Calculated properties

Compound, Space group, System, Method, Remark, Calculated band gap [eV], measured
w-BN, P63mc, "-3% biaxial strain in the (10-10) plane, other dimensions held", PBE, -, 5.21, "unstrained BN (phase not stated): band gap = 6.4 eV (300 K, indirect)"
NSc3Y, Pm-3m, same cell size and shape as Sc3InN, PBE, -, 0.00, -
MgTa2O6, P42/mnm, at 12 GPa, HSE06@PBE, -, 4.96, "MgTa2O6 (P42/mnm): optical gap = 4.28 eV (at an unstated temperature, from the absorption edge in transmission, on a single crystal)"
AlBiO4, P-421m, same cell size and shape as AlNbO4, HSE06, -, 2.49, -
BaO6PbSrZr, Pmmm, -, HSE03, -, 2.88, -
AsIn3NSb, P3m1, at p = 1 GPa, revPBE+D3(BJ), -, 0.00, -
MgCdHg2Se4, Pmm2, -, PW91, doubtful: the gap is so narrow that the bands may be crossed or inverted, 0.14, -
BaCaO6Zr2, P4/mmm, -, PBE, -, 3.28, -